## ordered W0.25Mo0.75Se2 [Pmm2]
GLLB-SC results
remark: doubtful
mean electron effective mass: 0.93 m_e

## ordered Cd0.5Zn0.5S0.75Se0.25 [P3m1]
PBE results
hole mass (harmonic mean over directions): 0.349 m_e
shear modulus (Hill average): 21.59 GPa
Young's modulus (Hill average): 57.33 GPa
elastic constant C11: 81.82 GPa
elastic constant C12: 41.50 GPa

## Cu2InGaO4 [P-3m1]
PBEsol results
remark: doubtful
shear modulus (Hill average): 44.41 GPa
Young's modulus (Hill average): 121.7 GPa
elastic constant C11: 197.3 GPa
elastic constant C12: 92.07 GPa
elastic constant C13: 124.6 GPa
elastic constant C33: 436.5 GPa

## ordered PtGe0.25Si0.75 [Pm], -1% uniaxial strain along [100]
PET-OMAD-S (machine-learned potential) results
energy relative to the unstrained cell: 0.522 meV/atom
uniaxial stress, positive in tension: -1.072 GPa

## ZnWO4 [P2/c], +0.5% biaxial strain in the (001) plane
HSE06@PBE results
calculated smallest direct gap: 4.700 eV

## BiTaO4 [P-4m2]
PBE results
volume: 13 Å³/atom
observed: BiTaO4 (Pnna): volume = 13.72 Å³/atom (diffraction)

## FeB-type TiSi, at 7.5 GPa
LDA results
volume: 14 Å³/atom

## cubic KNbO3
MACE-MPA-0 (machine-learned potential) results
lowest optical phonon at the zone centre (negative if imaginary): -217.9 cm⁻¹

## ordered Ga0.5Al0.5As0.5Sb0.5 [P3m1]
PBE results
volume: 27 Å³/atom

## TiGeSi2O8 [P3m1], at 10 GPa
PBEsol results
remark: doubtful
mean electron effective mass: 4.79 m_e

## ordered Hf0.5Zr0.5S2, freestanding sheet, +3.6% uniaxial strain along a shortest lattice vector, other dimensions held
HSE06@PBE results
calculated band gap: 2.3 eV

## Na2BiSbO6 [R3]
PBE results
mean electron effective mass: 0.77 m_e